| formula | symmetry | system | theory | calculated smallest direct gap [eV] | experiment |
|---|---|---|---|---|---|
| Ruddlesden–Popper cesium tetrachlorocadmate(100) surface | I4/mmm | film 5.4 angstroms in thickness | HSE06 | 5.261 | - |
| strontiofluorite (strontium fluoride) | - | (111) slab, film 13.3 angstroms in thickness | HSEsol | 8.384 | - |
| In2GaP3(11-20) surface | P3m1 | film 8.1 angstroms in thickness | PBEsol | 1.446 | - |
| chalcopyrite copper indium diselenide(110) surface | I-42d | film 6.1 angstroms in thickness | HSE06 | 1.961 | bulk CuInSe2 (chalcopyrite, I-42d): band gap 1.04 eV (single crystal, 300 K, spectroscopic ellipsometry) |
| InN (indium nitride) | - | (10-10) slab, film 9.2 angstroms in thickness | PBEsol | 0.317 | bulk InN (P63mc): band gap 0.7 eV (300 K, direct) |
| wurtzite aluminum antimonide | - | - | HSE06@PBE | 1.580 | AlSb (F-43m): smallest direct gap 2.22 eV (300 K) |
| SiGeN2O(100) surface | P21 | film 4.8 angstroms in thickness | r2SCAN | 3.423 | - |
| In4NP2As(11-20) surface | R3m | film 8.2 angstroms in thickness | LDA | 0.755 | - |